DFT results

BaZn2Ge2O7 (space group Cmcm) | DFT (r2SCAN) | volume 15.1 Å³ per atom
AuCd4 (space group Im-3m) | DFT (r2SCAN) | volume 25.1 Å³ per atom
VCsOS2 (space group Pbcm, #57) | DFT (PBE) | volume 30.7 Å³ per atom
FeNa3O4 (space group C2/m, #12) | r2SCAN+U | volume 10.8 Å³ per atom
Zr6NiSn2 (space group P-62m) | DFT (r2SCAN) | volume 21.5 Å³ per atom
CuSrAs (space group P6_3/mmc, #194) | DFT (PBE) | volume 22.8 Å³ per atom
AlBa2SbO6 (space group P-3m1, #164) | r2SCANh | volume 14.7 Å³ per atom
LaNaS2 (space group P6_3/mmc, #194) | r2SCAN+rVV10 | volume 25.8 Å³ per atom
CdSr2Li (space group Fm-3m, #225) | DFT (r2SCAN) | volume 34.7 Å³ per atom
Li3PS4 (space group Pmn2_1, #31) | hybrid DFT (HSE06) | volume 19.7 Å³ per atom
Co3CrO5(OH)3 (space group Pm) | DFT (r2SCAN) | volume 7.3 Å³ per atom
rock-salt ScS (space group Fm-3m) | DFT (PBE) | volume 17.8 Å³ per atom [observed: volume 17.23 Å³/atom (diffraction)]
Cs4Cl5 (space group Cmmm, #65) | DFT (PBE) | volume 48.8 Å³ per atom
CoRb3F6 (space group Fm-3m, #225), without spin polarization | r2SCAN+U | volume 17.5 Å³ per atom
vacancy-ordered double perovskite Rb2SnBr6 (space group Fm-3m) | r2SCAN+rVV10 | volume 33.0 Å³ per atom
LiB6 (space group Fm-3m, #225) | DFT (PBE) | volume 7.8 Å³ per atom